First-principles data

Crystal & Space group & System & observed & Functional & Remark & Volume [Å³/atom] \\
\hline
Ca2ZnBi2 & Ibam & - & - & PBE+D3 & - & 30.1 \\
spinel AgIn5S8 & - & (001) plane strained biaxially by +2% & - & GGA-PBEsol & - & 22.7 \\
tetragonal ErNiAuGa2 & P4/nmm, no. 129 & - & - & GGA-PBE & - & 17.8 \\
ferroelectric orthorhombic ZrO2 & - & - & volume = 11.28 Å³/atom (diffraction) & PET-OMat-S (machine-learned potential) & - & 11.6 \\
orthorhombic Hf2ZrTiO8 & Pmm2, no. 25 & - & - & GGA-PBEsol & - & 10.7 \\
Co2IrNiAs2 & P-62m & - & - & GGA-PBE & - & 13.2 \\
rhombohedral BiSbSeTe2 & R3m, no. 160 & - & - & LDA & - & 30.4 \\
orthorhombic PdFe2 & Immm, no. 71 & - & - & PET-OMat-S (machine-learned potential) & doubtful: it relaxed to a cell whose proportions differ from the given one's by over 8% & 13.3 \\
tetragonal TiW2 & I4/mmm, no. 139 & - & - & EAM (force field) & - & 16.4 \\
rhombohedral Li8SnO6 & R-3, no. 148 & (10-10) plane strained biaxially by +1% & unstrained Li8SnO6 (R-3): volume = 8.77 Å³/atom (diffraction) & rigid-ion Morse (force field) & - & 9.0 \\
monoclinic Mg4TeSeS2 & Cm, no. 8 & - & - & MS2 & - & 26.0 \\
Si2GeSn & P-4m2 & -3% uniaxial strain along [001] & - & LDA & - & 23.3 \\
spinel CdGa2O4 & Fd-3m, no. 227 & uniaxial [110] strain of +1% & - & PET-MAD-S 1.6 (machine-learned potential) & - & 11.4 \\
orthorhombic PbZrO3 & Amm2, no. 38 & - & volume = 14.36 Å³/atom (diffraction) & MACE-MPA-0 (machine-learned potential) & - & 15.3 \\
orthorhombic WTiC & Pna21, no. 33 & - & - & MACE-MPA-0 (machine-learned potential) & - & 12.7 \\
phase V Na2SO4 & - & - & volume = 12.67 Å³/atom (diffraction) & LDA & - & 11.8 \\
monoclinic AgCu2In & Pm, no. 6 & - & - & SevenNet-l3i5 (machine-learned potential) & - & 16.0 \\
B2 CoSi & - & - & - & GGA-PBE & - & 10.8 \\
orthorhombic TaAlB4 & Pmmm, no. 47 & - & - & MACE-MPA-0 (machine-learned potential) & - & 8.9 \\
cubic NdVO3 & Pm-3m, no. 221 & - & volume = 11.77 Å³/atom (diffraction) & GGA-PBEsol & - & 11.0 \\
cubic LaAlO3 & - & - & volume = 11.11 Å³/atom (diffraction) & PBE+D3 & - & 11.0 \\
Ni4GeSi3 & R3 & +3% biaxial strain in the (10-10) plane & - & PET-OMat-S (machine-learned potential) & - & 12.2 \\
GeSi2N4 & Pm & +3% uniaxial strain along [100] & - & SevenNet-0+D3(BJ) (machine-learned potential) & - & 11.2 \\
orthorhombic HfWSe5 & Pmn21, no. 31 & at a pressure of 2.5 GPa & - & GGA-PBEsol & - & 28.7 \\
Ba2Sr2Sn3Si5 & Cm & -2% biaxial strain in the (001) plane & - & MACE-MPA-0 (machine-learned potential) & - & 27.3 \\
Pt2Ni2GeSi3 & Pm & -1.6% biaxial strain in the (001) plane & - & GGA-PBEsol & - & 13.5 \\
Hf2Zr & P-3m1 & at 1 GPa & - & PET-OMat-S (machine-learned potential) & - & 22.5 \\
trigonal Ti8Mo4CN3 & P-3m1, no. 164 & at a pressure of 12 GPa & - & r²SCAN & - & 12.5 \\
orthorhombic HfV2O6 & C222, no. 21 & (100) plane strained biaxially by -2% & - & GGA-PBE & - & 20.4 \\
orthorhombic Ge2NF & Pmn21, no. 31 & - & - & LDA & - & 13.6 \\
hexagonal HgO & P3121, no. 152 & - & HgO (Imm2): volume = 16.13 Å³/atom (diffraction) & PBE+D3(BJ) & - & 17.3 \\
cubic Sr2CrTiO6 & Fm-3m, no. 225 & - & - & GGA-PBEsol & - & 11.3 \\